{"compound": "orthorhombic InS", "experimental value": "band gap 1.9 eV (orthorhombic)", "method": "HSE06", "calculated E_gap [eV]": 1.81}
{"compound": "Na2O3P", "space_group": "P-31m", "method": "r²SCAN", "ΔEf [eV/atom]": -2.31}
{"compound": "InTh", "space_group": "Fd-3m", "method": "PBEsol", "ΔEf [eV/atom]": 0.15}
{"compound": "BaN4P2", "space_group": "Ima2", "method": "r²SCAN", "ρ [g/cm^3]": 4.55, "signed distance to the hull of all other phases (positive above) [meV/atom]": -173, "cohesion energy [eV/atom]": 5.04}
{"compound": "Br6Cu2Ti", "space_group": "P-3", "method": "r²SCAN", "ρ [g/cm^3]": 4.44, "cohesion energy [eV/atom]": 3.16}
{"compound": "D019 Co3V", "method": "PBE", "ρ [g/cm^3]": 8.73, "signed distance to the hull of all other phases (positive above) [meV/atom]": 8, "cohesion energy [eV/atom]": 5.29, "density of states at the Fermi level [per eV per atom]": 0.79}
{"compound": "BaC2CaO6", "space_group": "C2", "method": "r²SCAN", "calculated E_gap [eV]": 5.25}
{"compound": "CsCoO2", "space_group": "I-42d", "experimental value": "CsCoO2 (Cmce): ordered moment 2.628 μB (for Co, 300 K, neutron powder diffraction)", "method": "r2SCAN+U", "largest local moment [μ_B]": 2.72, "magnetization [T]": 0.00, "energy change from FM to the most stable non-FM ordering [meV per magnetic atom]": -308}
{"compound": "Ba2KSi3Zn3", "space_group": "P-62m", "method": "PBE", "ΔEf [eV/atom]": -0.25}
{"compound": "chalcopyrite ZnGeAs2", "space_group": "I-42d", "method": "r²SCAN", "bulk modulus K [GPa]": 70}
{"compound": "CsLu2O4Rb", "space_group": "Pnma", "method": "HSE06", "calculated E_gap [eV]": 4.62}
{"compound": "LaAuSn", "space_group": "P-62m", "method": "r²SCAN", "ΔEf [eV/atom]": -0.83}
{"compound": "CaGeLi2", "space_group": "P6_3mc", "method": "HSE06", "calculated E_gap [eV]": 0.54}
{"compound": "RbMnF5", "space_group": "P4/m", "method": "r2SCAN+U", "calculated direct band gap [eV]": 2.32}
{"compound": "BNiRe", "space_group": "Pnma", "method": "r²SCAN", "ρ [g/cm^3]": 14.23, "signed distance to the hull of all other phases (positive above) [meV/atom]": 36, "cohesion energy [eV/atom]": 6.38, "density of states at the Fermi level [per eV per atom]": 0.46}
{"compound": "ClLaO3Ti", "space_group": "C2/m", "method": "r2SCANh", "net spin moment [Bohr magnetons per atom]": 0.00}
{"compound": "Na2FeTeO6", "space_group": "C2", "method": "r2SCAN+U", "ρ [g/cm^3]": 4.46}
{"compound": "Li6Mn3Sn5O16", "space_group": "Pc", "method": "r2SCAN+U", "ρ [g/cm^3]": 5.07, "signed distance to the hull of all other phases (positive above) [meV/atom]": 42}
{"compound": "Au3CuS2", "space_group": "C2/c", "method": "DD-r2SCANH with spin-orbit coupling", "calculated E_gap [eV]": 2.25}
{"compound": "CsI3Pb", "space_group": "P-1", "method": "HSE06", "calculated direct band gap [eV]": 3.76}
{"compound": "AlB3O6", "space_group": "P6_3/mmc", "method": "PBE", "ρ [g/cm^3]": 2.20, "signed distance to the hull of all other phases (positive above) [meV/atom]": 39, "cohesion energy [eV/atom]": 6.59}
{"compound": "O3Rb2Sn2", "space_group": "R-3m", "experimental value": "volume 23.07 Å³/atom (diffraction)", "method": "r2SCAN+U", "average volume per atom [Å³ per atom]": 23.3}
{"compound": "CuN2P", "space_group": "Pna2_1", "method": "r2SCANh", "ΔEf [eV/atom]": -0.29}
{"compound": "ClLuN2O4", "space_group": "Pmc2_1", "system": "without spin polarization", "method": "r²SCAN", "ΔEf [eV/atom]": -1.18}